W3MoS3Se5 (space group P3m1), -3.6% biaxial strain in the (0001) plane by GFN1-xTB (tight binding) (remark: doubtful) → hole effective mass (harmonic mean over directions) 1.294 m_e
GeHfO<sub>4</sub> (space group Cmmm), under uniaxial strain of -1.6% in the [001] direction by SevenNet-l3i5 (machine-learned potential) → V/N 11.2 Å³/atom; vs measured: unstrained GeHfO4 (I41/a): volume 10.34 Å³/atom (diffraction)
In<sub>4</sub>SbAlN<sub>6</sub> (space group P3m1) by DFT (PBEsol) → ΔE<sub>f</sub> -0.01 eV/atom
zinc-blende tin carbide (space group F-43m), 8 GPa by revPBE+SOC → theoretical minimum direct band gap 0.904 eV
zinc-blende gallium antimonide (space group F-43m) by DFT-LDA → V/N 27.8 Å³/atom
ordered Cd<sub>0.5</sub>Zn<sub>0.5</sub>Te (space group R3m), biaxial ε<sub>∥</sub> = -2.25%, (0001) plane by HSE06@PBE → theoretical minimum direct band gap 1.697 eV
AlBN<sub>2</sub> (space group P-6m2) by DFT-LDA → theoretical band gap E<sub>g</sub> 2.29 eV
NiTi2 (space group Fm-3m) by DFT (PBEsol) → density of states within about 0.2 eV of the Fermi energy 1.793 states/eV per atom
BNbC<sub>2</sub> (space group P3m1) by DFT (PBE) → V/N 10.3 Å³/atom
iron vanadium chromium oxide (FeVCrO<sub>4</sub>) (space group Imma) by PBE+U → ΔE<sub>f</sub> -2.22 eV/atom
ordered In<sub>0.5</sub>Ga<sub>0.5</sub>P (space group P3m1), +1.6% biaxial strain in (0001), no Poisson relaxation by GFN1-xTB (tight binding) → lowest optical-branch frequency at the BZ center (negative for an imaginary mode) 57.05 cm^-1
HfTi<sub>2</sub>SiO<sub>8</sub> (space group C2/m), biaxial ε<sub>∥</sub> = -2%, (001) plane by DFT (PBE) → V/N 10.2 Å³/atom
InAl2N3 (space group Cmc21), +0.75% uniaxial strain along [001] by DFT (r2SCAN) → longest In–neighbour distance in the first coordination sphere 2.158 Å, average transverse strain -0.163 %
Li2GaPTe (space group P4/mmm) by PET-OMat-S (machine-learned potential) → V/N 20.3 Å³/atom
potassium gold sulfide (KAuS) (space group Cmcm), under uniaxial strain of -1.6% in the [001] direction by DFT (PBEsol) → a-axis length 6.273 Å, length of lattice vector b 7.920 Å, unit-cell parameter c 6.453 Å, mass density 5.555 g/cm^3, mean nearest-neighbour (NN) spacing 2.603 Å, smallest first-neighbour distance of potassium 3.197 Å; vs measured: KAuS (Cmcm): a = 6.304, b = 7.85, c = 6.52 Å (diffraction, on the paper's own axes)
GeSSe (space group Cc) by DFT-LDA (remark: doubtful: it includes the strain energy of another functional's geometry) → total energy with respect to the I212121-ordered phase -0.060 meV per atom